DFT results

1. K₂CoPt₃Te₆ (space group No. 164): r2SCAN+rVV10 atomic volume 28.0 A^3/atom
2. BeWO4 (space group F-43m): r2SCAN atomic volume 19.9 A^3/atom
3. Li2SnO3 (space group C2/m): HSE06 atomic volume 9.9 A^3/atom
4. Ni₃Zn (space group No. 221): r2SCAN atomic volume 11.0 A^3/atom
5. indium(I) bromide (space group No. 63): r2SCAN+rVV10 atomic volume 34.6 A^3/atom [lab value: volume 32.67 Å³/atom (diffraction)]
6. Tl2CaF4 (space group Pbca): r2SCAN+rVV10 atomic volume 18.9 A^3/atom
7. RhSi₃As₃ (space group No. 8): r2SCAN+rVV10 atomic volume 18.4 A^3/atom
8. Y₂AsPo₅ (space group No. 38): r2SCAN+rVV10 atomic volume 31.3 A^3/atom